Calculations on RhPt₅Ni₄ [P4/mmm] with MACE-MPA-0 (machine-learned potential) yield a volume of 13.7 Å³ per atom.

With N12, we obtain for PdPt2NiGe2 [P3m1] a volume of 14.5 Å³ per atom.

Calculations on Ti8Ni [I4/mmm] with DFT-r2SCAN yield a volume of 16.2 Å³ per atom.

With DFT (LDA), we obtain for PbCO₃ [Pmmn] (at 2 GPa) a volume of 11.2 Å³ per atom. When PbCO3 (Pnma) at ambient pressure is measured, the volume is 13.50 Å³/atom (diffraction).

Calculations on PdNiPtSi₂ [Pmc2₁] with DFT-r2SCAN yield a volume of 13.2 Å³ per atom.

With DFT-r2SCAN, we obtain for Sr₂CuMnO₃Se [P4/nmm] a volume of 15.4 Å³ per atom.

Calculations on Sc3TiAl2O9 [P-3m1] with DFT-PBEsol yield a volume of 10.2 Å³ per atom.

Calculations on Sr₂Bi₂O₇ [C2/m] with DFT-HSE06 yield a volume of 19.4 Å³ per atom.